Within HSE06+D3, Cs3Bi2Br9 [P-3m1] is found to have an E_f of -1.38 eV per atom.

Sr2CdGe2OS6 [P-421m] was studied in rVV10, where its E_f equals -1.29 eV per atom.

Experimentally, W18O49 (P2/m) has a formation enthalpy of -13800 kJ/mol, or -2.13 eV/atom (monoclinic). monoclinic tungsten violet oxide was studied in r²SCAN+D3, where its E_f equals -2.29 eV per atom.

cobalt diphosphide (CoP2) [P21/c] was studied in r²SCAN+D3, where its E_f equals -0.57 eV per atom.

Experiment gives FeOCl (Pmmn) a formation enthalpy of -1.411 eV/atom (rhombic, 298 K). Within PBEsol, ferric oxychloride (FeOCl) [Pmmn] is found to have an E_f of -1.05 eV per atom.

Ti2InC MAX phase was studied in PBE+D3, where its E_f equals -0.71 eV per atom.

europium oxysulfate (Eu2O2(SO4)) [C2/c] was studied in PBE, where its E_f equals -2.33 eV per atom.

Experiment gives Cu2NiSn (alloy, Fm-3m) a formation enthalpy of -0.1461 eV/atom (298 K, tin solution drop calorimetry). Within r²SCAN, L21 Cu2NiSn is found to have an E_f of 0.08 eV per atom.

Experimentally, ZnBr2 (I41/acd) has a formation enthalpy of -326.9 kJ/mol (298 K). Within r²SCAN+D4, zinc dibromide (ZnBr2) [I41/acd] is found to have an E_f of -1.03 eV per atom.

Within PBE, Tl3AsS4 [Pnma] is found to have an E_f of -0.30 eV per atom.

Within PBE+D3, HgIn2Te4 [I-42m] is found to have an E_f of -0.24 eV per atom.

Within B3LYP, Sr2Si5N8 [Pmn21] is found to have an E_f of -1.24 eV per atom.

In the lab, CaMgSiO4 (Pnma) shows a formation enthalpy of -2263.1 kJ/mol (monticellite, 298 K). calcium magnesium orthosilicate olivine was studied in HSE06+D3, where its E_f equals -3.16 eV per atom.

As measured, ZrS3 (P21/m) has a formation enthalpy of -1.606 eV/atom (powder, assessed value from Chemical Thermodynamics of Zirconium). ZrS3 [P21/m] was studied in MS2, where its E_f equals -1.36 eV per atom.

beta-NbPt3 was studied in HSE06+D3, where its E_f equals -0.82 eV per atom.

Hf2InC MAX phase [P63/mmc] was studied in PBE0, where its E_f equals -0.81 eV per atom.